First-principles data

EuGe2-type BaSi2 by DFT-r2SCAN (remark: without LO-TO splitting) -> top optical phonon 402 cm⁻¹ [expt.: BaSi2 (orthorhombic, Pnma): highest zone-centre phonon = 486 cm⁻¹ (film, Raman microscopy)]
Cu5Co4Ni (P4/mmm) by EAM (force field) (remark: doubtful: it relaxed to a cell whose proportions differ from the given one's by over 8%; without LO-TO splitting) -> top optical phonon 270 cm⁻¹
Li2AsBiO6 (R3) by MACE-MPA-0 (machine-learned potential) (remark: without LO-TO splitting) -> top optical phonon 594 cm⁻¹
PbMgSSe (Pmm2) by PET-MAD-S 1.6 (machine-learned potential) (remark: without LO-TO splitting) -> top optical phonon 313 cm⁻¹